PBE run on TiMo3N4 in P-6m2, +1% biaxial strain in the (11-20) plane finished: cell volume per atom = 10.2 Å³ per atom
MACE-MPA-0 (machine-learned potential) run on orthorhombic-II zirconia finished: cell volume per atom = 10.6 Å³ per atom; vs experiment: ZrO2 (P21/c): volume 11.74 Å³/atom (diffraction)
PBE run on MnNiC2O6 in R-3 finished: cell volume per atom = 9.9 Å³ per atom
PBEsol run on Cu3Au-type La3In in Pm-3m finished: cell volume per atom = 30.6 Å³ per atom; vs experiment: volume 32.88 Å³/atom (diffraction)
PBE run on SnGe5Se2Te4 in Cm, ε_[001] = -2%, uniaxial finished: cell volume per atom = 26.8 Å³ per atom
MS2 run on ordered LiMg0.5Hg0.5 in Fm-3m finished: cell volume per atom = 17.3 Å³ per atom
optB86b-vdW run on Ag3As (silver arsenide) in Pmm2 finished: cell volume per atom = 17.7 Å³ per atom
PBEsol run on ordered Sn0.4Si0.6C in R3m, ε_biax = +3% in the (10-10) plane finished: cell volume per atom = 13.1 Å³ per atom
LAK run on ordered Ga0.25Al0.75N in P3m1, ε_[0001] = -0.8%, uniaxial finished: cell volume per atom = 10.7 Å³ per atom
PBEsol run on YSc2In2N5 in Cm, ε_biax = +1% in the (001) plane finished: cell volume per atom = 12.5 Å³ per atom
PET-OMat-S (machine-learned potential) run on LaNi2As2 in P4/nmm, -2.4% biaxial strain in the (001) plane finished: cell volume per atom = 16.8 Å³ per atom
PET-MAD-S 1.6 (machine-learned potential) run on cubic Laves phase HfNi2 finished: cell volume per atom = 13.5 Å³ per atom; vs experiment: volume 13.72 Å³/atom (diffraction)
PET-OMAD-S (machine-learned potential) run on Ga4NSb3 in Amm2 finished: cell volume per atom = 23.5 Å³ per atom
MACE-MPA-0 (machine-learned potential) run on ordered In0.25Al0.25Ga0.5As in Cm finished: cell volume per atom = 25.2 Å³ per atom
PBE run on beta-tin nitride finished: cell volume per atom = 17.4 Å³ per atom
SevenNet-l3i5+D3(BJ) (machine-learned potential) run on AuTeI in P21/c, ε_biax = +3% in the (010) plane (remark: doubtful: it relaxed to a cell whose proportions differ from the given one's by over 8%) finished: cell volume per atom = 30.5 Å³ per atom; vs experiment: unstrained AuTeI (P21/c): volume 32.36 Å³/atom (diffraction)
PBE+U run on GdIr4Sn12 in Im-3 finished: cell volume per atom = 25.1 Å³ per atom
PBE run on ordered Hf0.6Zr0.4C in C2/m, ε_[001] = -0.8%, uniaxial finished: cell volume per atom = 12.7 Å³ per atom
PET-OMat-S+D3(BJ) (machine-learned potential) run on ordered MoS1.5Te0.5 in P3m1, ε_[0001] = +1.5%, uniaxial finished: cell volume per atom = 19.2 Å³ per atom
EAM (force field) run on ordered W0.875Mo0.125 in C2/m, ε_biax = +2.4% in the (001) plane finished: cell volume per atom = 16.3 Å³ per atom
PBEsol run on Zn3S2Se in P3m1 finished: cell volume per atom = 20.2 Å³ per atom
r2SCAN+rVV10 run on Ga2PN in P-4m2, pressurized to 2 GPa finished: cell volume per atom = 15.1 Å³ per atom
LDA run on ScBiFe2O6 in R3, ε_biax = -3% in the (0001) plane finished: cell volume per atom = 10.3 Å³ per atom
PBE+D3(BJ) run on InTeI in P21/c finished: cell volume per atom = 35.2 Å³ per atom; vs experiment: volume 38.96 Å³/atom (diffraction)